Calculated properties

Formula, Space group, Case, measured, Functional, Remark, Result
In2Sc2TiZr, "P-3m1, #164", -, -, PET-OMat-S (machine-learned potential), -, mean atomic volume 21.9 Å3/atom
Al5N2P3, R3m, -, -, PET-OMAD-S (machine-learned potential), -, min. optical phonon freq. at Γ (imag. as negative) 68.17 cm^-1
In4Al3P6As, R3m, -, -, PBEsol, -, direction-averaged hole mass m_h (harmonic mean) 0.241 m_0
Mg5Y3, "I4/mmm, #139", -, -, PET-OMAD-S (machine-learned potential), -, min. optical phonon freq. at Γ (imag. as negative) 84.57 cm^-1
InRhV, "P4/nmm, #129", -, -, PBEsol, -, mean atomic volume 16.1 Å3/atom
Nb4Ni4SiGe3, I4mm, -0.75% uniaxial strain along [110], -, r2SCAN, -, average transverse strain 0.262 %
Cs2MgPbTe4, "I-42m, #121", -, -, HSE06, -, theoretical energy gap 1.07 eV
AlInO3, "Pm-3m, #221", -, -, MS2, -, mean atomic volume 9.9 Å3/atom
AgAuCl4Zn, "I-4, #82", -, -, PET-OMAD-S (machine-learned potential), -, formation energy -0.55 eV/atom
Br3FHLi5, "Cm, #8", -, -, PBEsol, -, min. optical phonon freq. at Γ (imag. as negative) -303.3 cm^-1; mean electronic dielectric constant ε_∞ 2.866; isotropically averaged refractive index n(λ → ∞) 1.693
AlRbTe2, "I4/mcm, #140", -, -, LDA, -, direction-averaged hole mass m_h (harmonic mean) 0.635 m_0
Al2Co3Ga, "P-3m1, #164", -, -, PET-OMAD-S (machine-learned potential), -, mean atomic volume 11.3 Å3/atom
Ti4MoV3C4, R3m, -, -, PBEsol, -, formation energy -0.52 eV/atom
BCl, "P4_2/nmc, #137", at 2 GPa, BCl (P42/nmc) at ambient pressure: volume 22.29 Å³/atom (diffraction), rVV10, -, mean atomic volume 18.6 Å3/atom
SrCaGe2Se4, P2/m, +1.2% biaxial strain in the (001) plane, -, WC, -, mean atomic volume 25.6 Å3/atom
Rb2LiIrI2Br4, C2/m, -, -, GW (G₀W₀@PBE), -, theoretical energy gap 3.22 eV
CoIrPt4, "C2/m, #12", -, -, PBEsol, -, lattice parameter a 4.704 Å; b lattice parameter 8.198 Å; length of lattice vector c 2.720 Å; theoretical density 20.03 g cm⁻³; mean nearest-neighbour distance 2.687 Å; average distance between Ir and its 12 nearest neighbours 2.717 Å
ordered In0.5Ga0.5As, "Cmmm, #65", -, "In0.5Ga0.5As (alloy): band gap 0.8 eV (polycrystal, 100 K, direct, n = 5e16 to 2.5e18 cm-3, photoconductivity)", LDA, -, theoretical energy gap 0.00 eV
ordered Mg0.2Cd0.8Te, "I-4m2, #119", -, -, PBEsol, -, min. optical phonon freq. at Γ (imag. as negative) 28.54 cm^-1
ScTiY, "I4mm, #107", -, -, PBEsol, -, D(E) averaged from about 0.2 eV below to about 0.2 eV above E_F 1.643 states/eV per atom; Fermi velocity averaged over the Fermi surface 2.245 10⁵ m/s; G_Hill 28.49 GPa; modulus of elasticity (Hill average) 73.35 GPa; C11 107.8 GPa; C12 11.05 GPa
Heusler Ag2CeIn, -, -, -, SevenNet-0 (machine-learned potential), -, formation energy -0.29 eV/atom
Ir5Ta, "P2/m, #10", -, -, PBEsol, -, D(E) averaged from about 0.4 eV below to about 0.4 eV above E_F 0.673 states/eV per atom; highest Γ-point phonon frequency of the simulation cell 209.4 cm^-1
GeMg2O4, "Fddd, #70", -, -, WC, -, average electron effective mass 0.33 m_0
rhombohedral Bi2Se3, "R-3m, #166", "ε_[0001] = -3%, uniaxial", -, r2SCAN+D3(BJ), -, min. optical phonon freq. at Γ (imag. as negative) 41.72 cm^-1
B2Nb4SnTe, "P-6m2, #187", "under uniaxial strain of +2.4% in the [11-20] direction, other dimensions fixed", -, r2SCAN+SOC, -, D(E) averaged from about 0.2 eV below to about 0.2 eV above E_F 0.389 states/eV per atom; strain energy 6.912 meV/atom; applied uniaxial stress (σ > 0 for tension) 5.388 GPa
ordered Mg0.8Zn0.2S, "R3m, #160", -, -, r2SCAN, -, theoretical E_g^dir 3.291 eV
Au2CaGa2Sr, "P-3m1, #164", "under uniaxial strain of +1.5% in the [1-100] direction, other dimensions fixed", -, PBEsol, -, min. optical phonon freq. at Γ (imag. as negative) 55.54 cm^-1
LaLiO6Sn2, "R3, #146", -, -, ωB97X, -, theoretical E_g^dir 9.219 eV
RuSi2Zr2, "Immm, #71", -, -, r2SCAN+SOC, -, mean atomic volume 16.7 Å3/atom
BiCaClS2, "C2/m, #12", -, -, r2SCAN+D4, -, direction-averaged hole mass m_h (harmonic mean) 1.842 m_0
Al2As5GaIn2, "R3m, #160", -, -, r2SCAN+D3(BJ)-ATM, -, average electron effective mass 0.07 m_0
CuPt, "R-3m, #166", -, -, r2SCAN, without LO-TO splitting, maximum zone-center phonon frequency (no LO-TO splitting) 257 cm^-1